First-principles data

La2CrMoO8 (C2)
functional: MACE-MPA-0 (machine-learned potential)
atomic volume: 13.7 Å^3/atom

zinc-blende mercury telluride, pressure: 4 GPa
functional: r2SCANh
atomic volume: 32.5 Å^3/atom
experiment: HgTe (F-43m) at ambient pressure: volume = 33.85 Å³/atom (diffraction)

D022 hafnium trialuminide
functional: DFT-PBEsol
atomic volume: 16.9 Å^3/atom

SbRh3 (Pm-3m), (001)-plane biaxial strain: -2.4%
functional: HISS
atomic volume: 14.3 Å^3/atom